{"formula": "zinc-blende thallium phosphide", "xc": "DFT (r2SCAN)", "volume [Å³/atom]": 27.6}
{"formula": "HgV2O6", "sg": "C2/c", "xc": "r²SCAN+rVV10", "volume [Å³/atom]": 12.0, "lab value": "HgV2O6 (Pbca): volume 11.81 Å³/atom (diffraction)"}